Calculated properties

Formula  Symmetry  System  expt.  Theory  Remark  Result
InAl2N3  P-3m1  +1.6% uniaxial strain along [11-20], other dimensions held  -  DFT (r2SCAN)  -  calculated smallest direct gap 3.334 eV
L12 TaCo3  Pm-3m  -  volume = 12.36 Å³/atom (diffraction)  vdW-DF-cx  -  volume 12 Å³ per atom
LaBiAl2O6  I4mm  -  -  DFT (LDA)  doubtful: it includes the strain energy of another functional's geometry  energy of mixing from BiAlO3 and LaAlO3 in the P4mm structure 2.715 meV/atom
AlScN2  C2/m  -  -  r2SCAN-L  -  volume 10 Å³ per atom
ScAlCO  P63mc  -  -  HSE12s  -  calculated band gap 2.2 eV
W2ZnO4  Fd-3m  -2.25% biaxial strain in the (111) plane  -  DFT (PBEsol)  -  volume 11 Å³ per atom
Gd3ScO  Pm-3m  -  -  TM  not the ground state  density of states within about 0.2 eV of the Fermi level 0.987 states/eV per atom; spin polarisation near the Fermi level -27.54 %; largest spin moment on one atom 6.887 μB
KNaGe2H6  Pm  -  -  DFT (r2SCAN)  -  static dielectric constant 9
YCu2GeAs  I4mm  on the lattice of YRu2GeAs  -  DFT (r2SCAN)  -  lowest optical phonon at the zone centre (negative if imaginary) -89.33 cm⁻¹
SnZrGe2O7  C2  -  -  DFT (LDA)  doubtful: it includes the strain energy of another functional's geometry  formation energy -2.3 eV per atom
BaFeO3  Pm-3m  -1.5% biaxial strain in the (001) plane  -  PBEsol+SOC  -  calculated band gap 0.0 eV
AlScGa  P6_3/mmc  -  -  DFT (PBEsol)  -  density of states within about 0.2 eV of the Fermi level 0.697 states/eV per atom
Ru2InSn  P4/mmm  -  -  BEEF-vdW  -  formation energy 0.0 eV per atom
CdCu2SiSe4  I-42m  -  -  DFT (PBEsol)  -  lowest optical phonon at the zone centre (negative if imaginary) 43.56 cm⁻¹
YAu2Zn3  P6/mmm  -  -  DFT (LDA)  -  formation energy -0.5 eV per atom
Ti5Nb  P6/mmm  -  -  DFT (PBEsol)  -  density of states within about 0.4 eV of the Fermi level 1.284 states/eV per atom; shear modulus (Hill average) 42.36 GPa; Young's modulus (Hill average) 114.6 GPa; elastic constant C11 187.9 GPa; elastic constant C12 124.8 GPa; elastic constant C13 69.47 GPa